Calculated properties

- zirconium(III) nitride in #225, in the InN lattice: DFT-LDA density of states N(E) averaged over approximately E$_{F}$ ± 0.2 eV 0.341 states/eV per atom, average band velocity magnitude at E$_{F}$ 10.03 10⁵ m/s, VRH shear modulus G 147.8 GPa, VRH-averaged elastic modulus E 363.4 GPa, elastic modulus C$_{11}$ 485.9 GPa, elastic modulus C$_{12}$ 93.23 GPa; vs experiment: unstrained ZrN (Fm-3m): shear modulus 160 GPa, C11 471 GPa (295 K, neutron scattering); unstrained ZrN (fcc, Fm-3m): Young's modulus 510 GPa; unstrained ZrN (rock salt, Fm-3m): C12 88 GPa
- BiFeTe$_{3}$ in #221: PET-OMat-S (machine-learned potential) polycrystalline longitudinal sound velocity 2.847 km s⁻¹, v$_{t}$ (polycrystal) 0.979 km s⁻¹, Debye temperature from elastic constants 110.7 K
- tetradymite-type Sb$_{2}$SeTe$_{2}$, -2% biaxial strain parallel to (0001): SevenNet-l3i5+D3(BJ) (machine-learned potential) elastic strain energy 4.090 meV atom⁻¹, mean biaxial stress (tension positive) -1.123 GPa
- Li$_{3}$PSeS$_{3}$ in #40: GGA-PBE (remark: doubtful) conduction-band effective mass 1.08 m0